First-principles data

DFT (LDA) predicts that α-manganous sulfate has a largest spin moment on one atom of 4.811 μB. Experimentally, MnSO4 (Cmcm) has an ordered moment of 4.8 μB (for Mn, at 4.2 K, by neutron diffraction, on a polycrystal).

DFT (r2SCAN) gives FeHgLiF6 (space group P-31c) a largest spin moment on one atom of 4.270 μB.

DFT (r2SCAN) predicts that SbNi2GaO6 (space group R3) has a largest spin moment on one atom of 1.650 μB.

DFT-PBE predicts that Ni15Ti5B (space group P4/mmm) has a largest spin moment on one atom of 0.090 μB.

DFT (r2SCAN) gives Ti2NiMnO6 (space group R3) a largest spin moment on one atom of 4.470 μB.

DFT (r2SCAN) gives Hf11VO24 (space group Pmm2) a largest spin moment on one atom of 0.778 μB.

DFT (r2SCAN) gives SnNiCaO4 (space group Pnma) a largest spin moment on one atom of 1.660 μB.

DFT-PBE predicts that Mn3Sb (space group Pm-3m) has a largest spin moment on one atom of 1.969 μB, a shear modulus (Hill average) of 91.74 GPa, a Young's modulus (Hill average) of 233.7 GPa, an elastic constant C11 of 261.8 GPa, an elastic constant C12 of 127.3 GPa and an elastic constant C44 of 112.9 GPa.